DFT results

thortveitite-type Mg2As2O7, +1.5% biaxial strain in the (010) plane by PBE → unit cell dimension a 6.747 Å, lattice parameter b 8.534 Å, lattice parameter c 4.902 Å, D_calc 3.758 g cm⁻³, average nearest-neighbor distance ⟨dNN⟩ 1.771 Å, minimum distance from O to its nearest neighbors 1.695 Å [measured: Mg2As2O7 (C2/m): a = 6.567, b = 8.524, c = 4.739 Å (X-ray diffraction, on the paper's own axes); unstrained Mg2As2O7 (thortveitite type, C2/m): density = 4.004 g/cm³ (X-ray density)]
TiWAg2S4 [P3m1], at 1 GPa by PBE → unit cell dimension a 3.241 Å, lattice parameter c 15.74 Å, D_calc 6.676 g cm⁻³, average nearest-neighbor distance ⟨dNN⟩ 2.444 Å
tetragonal barium nickel sulfide (BaNiS2) [P4/nmm], -2% uniaxial strain along [110] by PBEsol → unit cell dimension a 4.306 Å, lattice parameter c 8.788 Å, D_calc 5.303 g cm⁻³, average nearest-neighbor distance ⟨dNN⟩ 2.463 Å, minimum distance from Ba to its nearest neighbors 3.035 Å, longest Ba bond length in the first coordination shell 3.598 Å [measured: unstrained BaNiS2 (tetragonal layered, edge-sharing NiS5 pyramids, P4/nmm): a = 4.44, c = 8.897 Å (single crystal, single-crystal x-ray diffraction); unstrained BaNiS2 (tetragonal, P4/nmm): density = 4.93 g/cm³ (single crystal, from cell volume, X-ray)]
monoclinic GaAl2BN4 [Cm] by PBE → unit cell dimension a 10.97 Å, lattice parameter b 3.030 Å, lattice parameter c 5.256 Å, D_calc 4.078 g cm⁻³, average nearest-neighbor distance ⟨dNN⟩ 1.746 Å, lattice parameter β (conventional cell) 117.3 °
In3GaO6 [R3], -0.8% biaxial strain in the (0001) plane by PBEsol → unit cell dimension a 5.337 Å, lattice parameter c 14.30 Å, D_calc 7.203 g cm⁻³, average nearest-neighbor distance ⟨dNN⟩ 2.040 Å, minimum distance from O to its nearest neighbors 1.965 Å, longest O bond length in the first coordination shell 2.264 Å
tetragonal lead cadmium sulfide (PbCdS2) [P4/mmm], at 1.5 GPa by r2SCAN → unit cell dimension a 4.025 Å, lattice parameter c 5.687 Å, D_calc 6.915 g cm⁻³, average nearest-neighbor distance ⟨dNN⟩ 2.843 Å
orthorhombic ordered Ge0.5Si0.5O2 [Fmmm] by r2SCAN → unit cell dimension a 5.388 Å, lattice parameter b 12.82 Å, lattice parameter c 13.41 Å, D_calc 2.363 g cm⁻³, average nearest-neighbor distance ⟨dNN⟩ 1.642 Å, minimum distance from O to its nearest neighbors 1.611 Å
tetragonal ordered MgS0.25Te0.75 [P-4m2], +1.5% biaxial strain in the (001) plane by PBE → unit cell dimension a 4.546 Å, lattice parameter c 12.14 Å, D_calc 3.389 g cm⁻³, average nearest-neighbor distance ⟨dNN⟩ 2.706 Å, minimum distance from S to its nearest neighbors 2.544 Å, longest S bond length in the first coordination shell 2.544 Å
monoclinic titanium niobium molybdenum nitride (Ti2Nb2MoN5) [Cm], +3.6% biaxial strain in the (001) plane by PBEsol → unit cell dimension a 10.58 Å, lattice parameter b 3.100 Å, lattice parameter c 7.288 Å, D_calc 7.192 g cm⁻³, average nearest-neighbor distance ⟨dNN⟩ 2.117 Å, minimum distance from Ti to its nearest neighbors 2.065 Å
SnO [Pmn21], -3% biaxial strain in the (010) plane by r2SCAN+rVV10 → unit cell dimension a 3.204 Å, lattice parameter b 5.821 Å, lattice parameter c 3.880 Å, D_calc 6.182 g cm⁻³, average nearest-neighbor distance ⟨dNN⟩ 2.119 Å, minimum distance from Sn to its nearest neighbors 2.119 Å [measured: unstrained SnO (tP4, P4/nmm): density = 6.45 g/cm³]
trigonal ordered Ge0.625Si0.375 [P3m1], -1% uniaxial strain along [11-20] by PBE → unit cell dimension a 3.985 Å, lattice parameter c 13.09 Å, D_calc 4.153 g cm⁻³, average nearest-neighbor distance ⟨dNN⟩ 2.416 Å, minimum distance from Si to its nearest neighbors 2.358 Å, longest Si bond length in the first coordination shell 2.449 Å
CaLaRu2O6 [Fm-3m] by PBE → unit cell dimension a 7.899 Å, D_calc 6.429 g cm⁻³, average nearest-neighbor distance ⟨dNN⟩ 2.138 Å
monoclinic ruthenium palladium nickel germanide (RuPdNi2Ge4) [Pm] by PBEsol → unit cell dimension a 5.678 Å, lattice parameter b 3.221 Å, lattice parameter c 6.210 Å, D_calc 8.997 g cm⁻³, average nearest-neighbor distance ⟨dNN⟩ 2.399 Å, lattice parameter β (conventional cell) 90.21 °
monoclinic VAu4Cd intermetallic [P2_1] by PBE → unit cell dimension a 4.879 Å, lattice parameter b 8.003 Å, lattice parameter c 5.647 Å, lattice parameter β (conventional cell) 93.30 °
trigonal WMoS2Se2 [P3m1], +2% biaxial strain in the (0001) plane by PBE+D3(BJ) → unit cell dimension a 3.278 Å, lattice parameter c 24.70 Å, D_calc 7.253 g cm⁻³, average nearest-neighbor distance ⟨dNN⟩ 2.462 Å, minimum distance from Mo to its nearest neighbors 2.420 Å, longest Mo bond length in the first coordination shell 2.535 Å
Ta3NbS7Se [P3m1] by PBE+D3(BJ) → unit cell dimension a 3.319 Å, lattice parameter c 23.53 Å, D_calc 6.947 g cm⁻³, average nearest-neighbor distance ⟨dNN⟩ 2.477 Å